{"formula": "PbFCl", "sg": "P63/mmc", "case": "(11-20) face, 6.4 Å thick film", "xc": "DFT (LDA)", "ionization potential [eV]": 6.26}
{"formula": "GeTe", "case": "(11-20) thin film, t ≈ 8 Å, outermost Ge atoms replaced with Sn", "xc": "DFT-PBE", "ionization potential [eV]": 4.04}
{"formula": "NaKCl2", "sg": "R-3m", "case": "(11-20) face, 6.4 Å thick film", "xc": "DFT (LDA)", "ionization potential [eV]": 6.02}
{"formula": "zincblende AlP", "case": "(110) face, 15.5 Å thick film", "xc": "DFT-PBE", "ionization potential [eV]": 5.72}
{"formula": "MgZn2S3", "case": "(010) thin film, t_film ≈ 12 Å, surface ∥ parent {110}_cubic", "xc": "PBE+D3(BJ)", "ionization potential [eV]": 5.99}
{"formula": "Sn2ZnO3", "sg": "C2/m", "case": "(100) surface, 13.3 Å film", "xc": "DFT (r2SCAN)", "ionization potential [eV]": 4.77}
{"formula": "MgCdZnO3", "sg": "P3m1", "case": "(11-20) face, 9.3 Å thick film", "xc": "DFT-PBEsol", "ionization potential [eV]": 5.13}
{"formula": "B4 MgO", "case": "(10-10) face, 11.4 Å thick film", "xc": "DFT (LDA)", "ionization potential [eV]": 5.74, "experiment": "MgO (Fm-3m): ionisation energy 9.1 eV (UPS)"}
{"formula": "Li3Bi", "sg": "P63/mmc", "case": "(0001) face, 12.8 Å thick film", "xc": "PBE+D3(BJ)", "ionization potential [eV]": 2.73, "experiment": "Li3Bi (Fm-3m): ionisation energy 3.6 eV (photoemissive threshold)"}
{"formula": "ZnO", "case": "(10-10) face, 11.4 Å thick film", "xc": "DFT (LDA)", "ionization potential [eV]": 6.24, "experiment": "ionisation energy 7.82 eV ((10-10) face)"}
{"formula": "Ga2AlAs2Sb", "sg": "P3m1", "case": "(11-20) face, 8.2 Å thick film", "xc": "DFT (r2SCAN)", "ionization potential [eV]": 5.14}
{"formula": "Al4GeO8", "sg": "C2/m", "case": "(001) face, 7.6 Å thick film", "xc": "PBE+D3", "ionization potential [eV]": 6.59}
{"formula": "Cd2Hg3Se2Te3", "sg": "Cm", "case": "(010) face, 9.2 Å thick film", "xc": "r2SCAN+rVV10", "ionization potential [eV]": 5.46}
{"formula": "BiSbSTe2", "sg": "R3m", "case": "sheet, 2 layers", "xc": "PBE+D3(BJ)", "remark": "doubtful", "ionization potential [eV]": 5.09}
{"formula": "δ-GaSe", "sg": "P63mc", "case": "nanosheet, 1L", "xc": "r2SCAN+D3(BJ)-ATM", "ionization potential [eV]": 6.05, "experiment": "GaSe (P-6m2): ionisation energy 5.4 eV (ultraviolet photoemission in ultrahigh vacuum)"}
{"formula": "Cd2ZnTe3", "sg": "I-4m2", "case": "(100) surface, 6.8 Å film", "xc": "PBE+D3(BJ)", "ionization potential [eV]": 5.21}
{"formula": "GeBiSbTe4", "sg": "R3m", "case": "nanosheet, 2L", "xc": "r2SCAN+rVV10", "remark": "doubtful", "ionization potential [eV]": 5.32}
{"formula": "NaO3Cl", "sg": "P21/m", "case": "(001) face, 6.2 Å thick film", "xc": "DFT-PBEsol", "ionization potential [eV]": 6.76}
{"formula": "ZnGeAs2", "case": "(110) thin film, t ≈ 8 Å, outermost As atoms replaced with Bi", "xc": "hybrid DFT (HSE06)", "ionization potential [eV]": 4.65}
{"formula": "Ga2O3", "case": "(100) film, about 12 Å thick, with Al for the outermost Ga", "xc": "DFT-PBE", "ionization potential [eV]": 6.75}
{"formula": "Sn3PtSe8", "sg": "C2/m", "case": "sheet, 2 layers", "xc": "rev-vdW-DF2", "ionization potential [eV]": 5.88}
{"formula": "Ge5S2Te3", "sg": "Cm", "case": "(010) face, 8.0 Å thick film", "xc": "HSE06@PBE", "ionization potential [eV]": 4.98}
{"formula": "Al3NPAs", "sg": "P3m1", "case": "(11-20) face, 5.5 Å thick film", "xc": "DFT-PBEsol", "ionization potential [eV]": 5.24}
{"formula": "Mg4SiGe", "sg": "R-3m", "case": "(11-20) face, 9.0 Å thick film", "xc": "DFT-PBE", "ionization potential [eV]": 3.83}
{"formula": "HfSnO4", "sg": "P21/c", "case": "(001) face, 10.7 Å thick film", "xc": "PBE0@PBE", "ionization potential [eV]": 8.36}
{"formula": "Bi2Te2Se", "sg": "R-3m", "case": "sheet, 3 layers", "xc": "r2SCAN+D3(BJ)", "ionization potential [eV]": 5.10}
{"formula": "TlF-I", "sg": "P4/nmm", "case": "sheet, 2 layers", "xc": "DFT-PBE", "ionization potential [eV]": 5.42}
{"formula": "SrBiS2F", "sg": "P4/nmm", "case": "sheet, 2 layers", "xc": "DFT (LDA)", "ionization potential [eV]": 5.42}
{"formula": "KBrF6", "sg": "R-3", "case": "(11-20) face, 11.3 Å thick film", "xc": "HSE06@PBE", "ionization potential [eV]": 9.40}
{"formula": "GaAl2P2As", "sg": "Imm2", "case": "(010) face, 7.8 Å thick film", "xc": "r2SCAN+D3(BJ)", "ionization potential [eV]": 5.68}
{"formula": "rhombohedral In2O3", "case": "(0001) face, 9.7 Å thick film", "xc": "DFT (LDA)", "ionization potential [eV]": 7.12, "experiment": "In2O3 (Ia-3): ionisation energy 8.15 eV"}
{"formula": "Nb2AsP", "sg": "Pc", "case": "(010) surface, 14.3 Å film", "xc": "DFT-PBE", "ionization potential [eV]": 4.08}